Simulation summary

Task: estimate the GGA-PBEsol result for monoclinic AlGaIn2O6 (space group Cm) (+3% (100) biaxial strain).
Answer: E_strained − E_unstrained 10.85 meV atom⁻¹ and ⟨σ∥⟩ (tension positive) 5.393 GPa

Task: estimate the r²SCAN result for Ge3C2S2 (space group P3) (+2% biaxial strain in the (0001) plane) (remark: doubtful: the gap is so narrow that the bands may be crossed or inverted).
Answer: theoretical band gap Eg 0.04 eV

Task: estimate the GGA-PBE result for tetragonal Al3LaNi (space group I4mm) (remark: without LO-TO splitting).
Answer: highest Γ-point phonon frequency 306 1/cm

Q: What does SevenNet-l3i5+D3(BJ) (machine-learned potential) give for NiAs-type BaO (-0.8% [1-100] uniaxial strain)?
A: The volume per atom is 20.9 A^3/atom.

Task: estimate the LDA result for hexagonal S2SnTaTe2 (space group P-6m2) (remark: doubtful: it includes the strain energy of another functional's geometry).
Answer: ΔHf -0.29 eV per atom

Q: What does GGA-PBE give for monoclinic CoCuNiRh (space group C2)?
A: The volume per atom is 12.2 A^3/atom.

Task: estimate the GGA-PBEsol result for tetragonal Br2N2Sr2Ti (space group I4/mmm) (at p = 15 GPa).
Answer: volume per atom 16.3 A^3/atom

Task: estimate the GGA-PBEsol result for tetragonal Ba8H2OP4 (space group I4/mmm).
Answer: volume per atom 28.5 A^3/atom

Task: estimate the r2SCAN+rVV10 result for tetragonal GeO2Sn (space group P4mm).
Answer: ΔHf -1.26 eV per atom

Task: estimate the CHGNet 0.3.0 (machine-learned potential) result for eskolaite (Cr2O3) (+1.5% [11-20] uniaxial strain).
Answer: E_strained − E_unstrained 1.156 meV atom⁻¹ and uniaxial stress (+ tensile, − compressive) 2.381 GPa

Q: What does GGA-PBE give for rocksalt CaS (-0.75% (001) biaxial strain)?
A: The ρ_calc is 2.609 g/cc, the mean nearest-neighbor separation is 2.832 Å, the shortest Ca–neighbor distance in the first coordination shell is 2.832 Å, the first-shell Ca bond distance (max.) is 2.862 Å and the lattice strain perpendicular to the (001) planes is 0.289 %.
In the lab, unstrained CaS (oldhamite, cubic, Fm-3m) shows a density of 2.59 g/cm³.

Q: What does PBE+SOC give for rocksalt SeYb (space group Fm-3m)?
A: The volume per atom is 24.7 A^3/atom.
Experiment gives it a volume of 22.67 Å³/atom (diffraction).

Q: What does LDA give for rutile-type F2V (+1% (001) biaxial strain) (remark: doubtful)?
A: The lowest Γ-point phonon frequency excluding acoustic modes (imaginary reported as negative) is -54.65 1/cm.

Q: What does WC give for ZrTiSi2 (space group Pm)?
A: The electronic DOS in a window of about ±0.4 eV centered on the Fermi energy is 0.368 states/eV per atom.

Task: estimate the Stillinger-Weber (force field) result for a two-dimensional structure of MoSe2 (+3% in-plane biaxial strain).
Answer: E_strained − E_unstrained 22.46 meV atom⁻¹ and mean in-plane stress (σxx + σyy)/2 (negative in compression) 3.549 N/m

Q: What does PET-MAD-S 1.6 (machine-learned potential) give for orthorhombic BaO6SrTi2 (space group Amm2) (-1.5% (001) biaxial strain)?
A: The E_strained − E_unstrained is 5.116 meV atom⁻¹ and the ⟨σ∥⟩ (tension positive) is -4.089 GPa.